{"compound": "KTlBr4", "space_group": "Pnma", "method": "r2SCAN+rVV10", "volume per atom [Å3/atom]": 37}
{"compound": "Ga4O5", "space_group": "Pc, #7", "method": "r²SCAN", "volume per atom [Å3/atom]": 12}
{"compound": "FeNi2Bi", "space_group": "Pmna", "method": "r2SCAN+rVV10", "volume per atom [Å3/atom]": 17}
{"compound": "Sr2O2(O2)", "space_group": "C2/m", "method": "r²SCAN", "volume per atom [Å3/atom]": 17, "measured": "Sr2O2(O2) (I4/mmm): volume 13.76 Å³/atom (diffraction)"}
{"compound": "HfSb", "space_group": "P2_13, #198", "method": "GGA-PBEsol", "volume per atom [Å3/atom]": 22}
{"compound": "Zn4SnO5", "space_group": "Pca21", "method": "r2SCAN+rVV10", "volume per atom [Å3/atom]": 14}
{"compound": "VSn2", "space_group": "Fddd, #70", "method": "GGA-PBEsol", "volume per atom [Å3/atom]": 20, "measured": "volume 20.24 Å³/atom (diffraction)"}
{"compound": "Ge13Si4", "space_group": "Fd-3m", "system": "no spin", "method": "r²SCAN", "volume per atom [Å3/atom]": 25}
{"compound": "PtTi4N3", "space_group": "P6_3/mmc, #194", "method": "r²SCAN", "volume per atom [Å3/atom]": 11}
{"compound": "Sc2S9", "space_group": "C2/c, #15", "method": "r2SCAN+rVV10", "volume per atom [Å3/atom]": 23}
{"compound": "GeRuO4", "space_group": "P2_1/c, #14", "method": "r²SCAN", "volume per atom [Å3/atom]": 10}
{"compound": "CoPd2Te2", "space_group": "Ibam, #72", "method": "r²SCAN", "volume per atom [Å3/atom]": 18}
{"compound": "SiP2O7 (silicon pyrophosphate)", "space_group": "P2_1, #4", "system": "spin polarisation off", "method": "r²SCAN", "volume per atom [Å3/atom]": 10, "measured": "SiP2O7 (P21/c): volume 10.88 Å³/atom (diffraction)"}
{"compound": "ordered W0.5Mo1.5N3", "space_group": "P6_322, #182", "method": "r²SCAN", "volume per atom [Å3/atom]": 11}
{"compound": "AlRhO3", "space_group": "R3c", "system": "no spin", "method": "r2SCAN+U", "volume per atom [Å3/atom]": 10}
{"compound": "Co3AsP", "space_group": "P4/nmm, #129", "method": "r2SCAN+rVV10", "volume per atom [Å3/atom]": 14}